| Formula | Symmetry | System | experimental value | Method | Remark | Result |
|---|---|---|---|---|---|---|
| Ca2CuO2Cl2 | I4/mmm | - | a = 3.866, c = 14.975 Å (diffraction) | DFT (r2SCAN) | - | a-axis lattice constant 3.850 Å; c-axis lattice parameter 15.20 Å; mass density 3.635 g/cm^3; mean distance to the closest neighbouring atom 2.323 Å |
| NaMnSi2O6 | C2/c | no spin | NaMnSi2O6 (C2/c): a = 9.513, b = 8.621, c = 5.354 Å (295 K, on the paper's own axes); NaMnSi2O6 (clinopyroxene, C2/c): density = 3.51 g/cm³ | DFT (r2SCAN) | - | a-axis lattice constant 9.570 Å; lattice parameter b 8.546 Å; c-axis lattice parameter 5.181 Å; mass density 3.773 g/cm^3; mean distance to the closest neighbouring atom 1.720 Å |
| MnPt3 | P4/mmm, No. 123 | - | - | DFT (PBEsol) | - | a-axis lattice constant 2.740 Å; c-axis lattice parameter 7.648 Å; mass density 18.52 g/cm^3; mean distance to the closest neighbouring atom 2.661 Å; d_min(Pt–first shell) 2.635 Å; largest Pt–ligand distance in the first coordination shell 2.812 Å |
| HgCl2 | Pnma, No. 62 | - | a = 12.735, b = 5.963, c = 4.325 Å (diffraction, on the paper's own axes), density = 5.44 g/cm³ | HSE06+D3 | - | a-axis lattice constant 12.86 Å; c-axis lattice parameter 4.425 Å; mass density 5.134 g/cm^3; mean distance to the closest neighbouring atom 2.293 Å; minimum pair distance r_min around Hg sites 2.291 Å |
| Si4CSn3 | Pmm2, No. 25 | +2% biaxial strain in the (001) plane | - | DFT (r2SCAN) | - | a-axis lattice constant 4.011 Å; lattice parameter b 8.150 Å; c-axis lattice parameter 5.493 Å; mass density 4.443 g/cm^3; mean distance to the closest neighbouring atom 2.273 Å; d_min(Si–first shell) 1.924 Å |
| C10H6Se2 | P-1, No. 2 | +2% biaxial strain in the (001) plane | - | HSE06+D3 | - | a-axis lattice constant 5.860 Å; lattice parameter b 8.096 Å; c-axis lattice parameter 9.868 Å; mass density 2.080 g/cm^3; mean distance to the closest neighbouring atom 1.238 Å; d_min(C–first shell) 1.079 Å |
| Hf4InC2As | P-6m2, No. 187 | - | - | DFT (r2SCAN) | - | a-axis lattice constant 3.364 Å; c-axis lattice parameter 13.61 Å; mass density 11.55 g/cm^3; mean distance to the closest neighbouring atom 2.449 Å |
| CeSF | P4/nmm, No. 129 | +1.5% biaxial strain in the (001) plane | unstrained CeSF (P4/nmm): a = 4.001, c = 6.962 Å (single crystal, 293 K, single-crystal X-ray diffraction); unstrained CeSF (tetragonal PbFCl type, P4/nmm): density = 5.62 g/cm³ (298 K, directly measured, not X-ray) | DFT (PBEsol) | - | a-axis lattice constant 3.939 Å; c-axis lattice parameter 6.805 Å; mass density 6.013 g/cm^3; mean distance to the closest neighbouring atom 2.632 Å; d_min(S–first shell) 2.823 Å; largest S–ligand distance in the first coordination shell 3.452 Å |
| HfNbCoSi2 | C2/m, No. 12 | -1.5% biaxial strain in the (010) plane | - | DFT (r2SCAN) | - | a-axis lattice constant 9.479 Å; lattice parameter b 3.872 Å; c-axis lattice parameter 9.052 Å; mass density 8.869 g/cm^3; mean distance to the closest neighbouring atom 2.393 Å; d_min(Si–first shell) 2.220 Å |
| MgCd3SeTe3 | P3m1, No. 156 | -3.6% biaxial strain in the (0001) plane | - | hybrid DFT (HSE06) | - | a-axis lattice constant 4.385 Å; c-axis lattice parameter 15.29 Å; mass density 5.367 g/cm^3; mean distance to the closest neighbouring atom 2.725 Å; d_min(Mg–first shell) 2.739 Å; largest Mg–ligand distance in the first coordination shell 2.786 Å |
| HfSn2Se6 | R-3, No. 148 | +2% biaxial strain in the (0001) plane | - | HSE06+D3 | - | a-axis lattice constant 6.717 Å; c-axis lattice parameter 18.96 Å; mass density 5.981 g/cm^3; mean distance to the closest neighbouring atom 2.709 Å; d_min(Sn–first shell) 2.713 Å; largest Sn–ligand distance in the first coordination shell 2.715 Å |
| In2AlPAs2 | P3m1 | at 6 GPa | - | hybrid DFT (HSE06) | - | a-axis lattice constant 4.056 Å; c-axis lattice parameter 19.97 Å; mass density 5.107 g/cm^3; mean distance to the closest neighbouring atom 2.454 Å; d_min(Al–first shell) 2.389 Å; largest Al–ligand distance in the first coordination shell 2.447 Å |
| Ba2IrPtIn4 | Amm2, No. 38 | -1% uniaxial strain along [010] | - | DFT (r2SCAN) | - | a-axis lattice constant 8.148 Å; lattice parameter b 4.471 Å; c-axis lattice parameter 11.69 Å; mass density 8.742 g/cm^3; mean distance to the closest neighbouring atom 2.899 Å; d_min(Ba–first shell) 3.171 Å |
| ReRu2Sb | I4/mmm, No. 139 | - | - | DFT (PBEsol) | doubtful: a label or description may not fit the structure that was computed | a-axis lattice constant 4.727 Å; c-axis lattice parameter 5.474 Å |
| ScCrO4 | I41/amd | spins ferromagnetic | - | DFT (r2SCAN) | - | a-axis lattice constant 6.797 Å; c-axis lattice parameter 6.093 Å; mass density 3.798 g/cm^3; mean distance to the closest neighbouring atom 1.775 Å |
| ReTe2Cl12 | P-1 | -2.4% uniaxial strain along [001] | - | r²SCAN+rVV10 | - | a-axis lattice constant 6.486 Å; lattice parameter b 6.893 Å; c-axis lattice parameter 10.30 Å; mass density 3.634 g/cm^3; mean distance to the closest neighbouring atom 2.343 Å; d_min(Re–first shell) 2.356 Å |
| Zr6CrSb2 | P-62m, No. 189 | -0.5% uniaxial strain along [1-100] | - | DFT (r2SCAN) | - | a-axis lattice constant 7.765 Å; c-axis lattice parameter 3.695 Å; mass density 7.224 g/cm^3; mean distance to the closest neighbouring atom 2.835 Å; d_min(Cr–first shell) 2.607 Å; largest Cr–ligand distance in the first coordination shell 2.633 Å |
| zircon-type ScVO4 | I41/amd | -3.6% uniaxial strain along [001] | unstrained ScVO4 (I41/amd): density = 3600 kg/m³; unstrained ScVO4 (zircon, I41/amd): a = 6.779, c = 6.135 Å (300 K, neutron powder diffraction) | hybrid DFT (HSE06) | - | a-axis lattice constant 6.867 Å; c-axis lattice parameter 5.889 Å; mass density 3.825 g/cm^3; mean distance to the closest neighbouring atom 1.765 Å; d_min(Sc–first shell) 2.162 Å; largest Sc–ligand distance in the first coordination shell 2.295 Å |
| VPtGa | Cmcm, No. 63 | -3% uniaxial strain along [010] | - | DFT (PBEsol) | - | a-axis lattice constant 4.383 Å; lattice parameter b 7.310 Å; c-axis lattice parameter 5.282 Å; mass density 12.39 g/cm^3; mean distance to the closest neighbouring atom 2.522 Å; d_min(Pt–first shell) 2.462 Å |
| InSbSe | Cm, No. 8 | - | - | r²SCAN+rVV10 | - | a-axis lattice constant 15.97 Å; lattice parameter b 4.070 Å; c-axis lattice parameter 6.807 Å; mass density 5.191 g/cm^3; mean distance to the closest neighbouring atom 2.705 Å; β (conventional cell) 114.1 deg |
| tetragonal W5Si3 | - | at 12 GPa | W5Si3 (W5Si3 type, I4/mcm) at ambient pressure: a = 9.61, c = 4.96 Å; W5Si3 (tetragonal, I4/mcm) at ambient pressure: density = 14.523 g/cm³ | DFT (r2SCAN) | - | a-axis lattice constant 9.510 Å; c-axis lattice parameter 4.862 Å; mass density 15.16 g/cm^3; mean distance to the closest neighbouring atom 2.477 Å; d_min(W–first shell) 2.431 Å; largest W–ligand distance in the first coordination shell 3.172 Å |
| Hf3ZrPd4Ge4 | Pm, No. 6 | -1% biaxial strain in the (001) plane | - | DFT (r2SCAN) | - | a-axis lattice constant 6.598 Å; lattice parameter b 3.900 Å; c-axis lattice parameter 7.764 Å; mass density 11.16 g/cm^3; mean distance to the closest neighbouring atom 2.600 Å; d_min(Hf–first shell) 2.733 Å |
| YHfNO2 | I212121 | at 20 GPa | - | hybrid DFT (HSE06) | - | a-axis lattice constant 5.525 Å; lattice parameter b 5.552 Å; c-axis lattice parameter 7.721 Å; mass density 8.790 g/cm^3; mean distance to the closest neighbouring atom 2.069 Å; d_min(Y–first shell) 2.191 Å |
| Sn3PtS7Te | R3m, No. 160 | +2% uniaxial strain along [0001] | - | hybrid DFT (HSE06) | - | a-axis lattice constant 7.531 Å; c-axis lattice parameter 17.93 Å; mass density 5.109 g/cm^3; mean distance to the closest neighbouring atom 2.495 Å; d_min(Sn–first shell) 2.569 Å; largest Sn–ligand distance in the first coordination shell 2.855 Å |
| Ag2CdCu3Ga2S8 | P1, No. 1 | at 8 GPa | - | DFT (r2SCAN) | - | a-axis lattice constant 6.260 Å; lattice parameter b 6.223 Å; c-axis lattice parameter 7.585 Å; mass density 5.140 g/cm^3; mean distance to the closest neighbouring atom 2.245 Å; average nearest-neighbor distance at the 4-coordinate Cu site 2.208 Å |
| MnP-type WP | - | +1.5% uniaxial strain along [010] | WP (Pnma): a = 5.732, b = 3.249, c = 6.225 Å (single crystal, 120 K, single-crystal XRD, on the paper's own axes); unstrained WP (Pnma): density = 12.4 g/cm³ | DFT (r2SCAN) | - | a-axis lattice constant 5.723 Å; lattice parameter b 3.318 Å; c-axis lattice parameter 6.183 Å; mass density 12.15 g/cm^3; mean distance to the closest neighbouring atom 2.459 Å; d_min(W–first shell) 2.459 Å |
| CaY3Al8 | R3m, No. 160 | -2% biaxial strain in the (0001) plane | - | DFT (r2SCAN) | - | a-axis lattice constant 5.464 Å; c-axis lattice parameter 27.55 Å; mass density 3.655 g/cm^3; mean distance to the closest neighbouring atom 2.894 Å; d_min(Al–first shell) 2.723 Å; largest Al–ligand distance in the first coordination shell 2.804 Å |
| LuInSc2Tl4Se8 | C2/m, No. 12 | at 1 GPa | - | DFT (r2SCAN) | - | a-axis lattice constant 13.84 Å; lattice parameter b 7.981 Å; c-axis lattice parameter 8.959 Å; mass density 7.165 g/cm^3; mean distance to the closest neighbouring atom 2.876 Å; d_min(Se–first shell) 2.736 Å |
| Ru2IrCo3Ni2 | Pmmm, No. 47 | +1.5% biaxial strain in the (001) plane | - | DFT (PBEsol) | - | a-axis lattice constant 3.629 Å; lattice parameter b 3.658 Å; c-axis lattice parameter 7.104 Å; mass density 12.12 g/cm^3; mean distance to the closest neighbouring atom 2.519 Å; d_min(Ni–first shell) 2.495 Å |
| NiPdAuZn3 | I4/mmm | -1.5% biaxial strain in the (110) plane | - | DFT (r2SCAN) | - | a-axis lattice constant 3.978 Å; c-axis lattice parameter 20.61 Å; mass density 11.37 g/cm^3; mean distance to the closest neighbouring atom 2.583 Å; d_min(Zn–first shell) 2.479 Å; largest Zn–ligand distance in the first coordination shell 2.960 Å |
| Cu4Ag3Sn3 | P3m1, No. 156 | -4.5% biaxial strain in the (0001) plane | - | DFT (r2SCAN) | - | a-axis lattice constant 4.003 Å; c-axis lattice parameter 13.01 Å; mass density 8.590 g/cm^3; mean distance to the closest neighbouring atom 2.575 Å; d_min(Cu–first shell) 2.503 Å; largest Cu–ligand distance in the first coordination shell 2.838 Å |
| CuBiO2 | Pma2, No. 28 | - | - | rev-vdW-DF2 | - | a-axis lattice constant 4.810 Å; lattice parameter b 6.538 Å; c-axis lattice parameter 4.238 Å; mass density 7.588 g/cm^3; mean distance to the closest neighbouring atom 1.987 Å; d_min(Bi–first shell) 2.254 Å |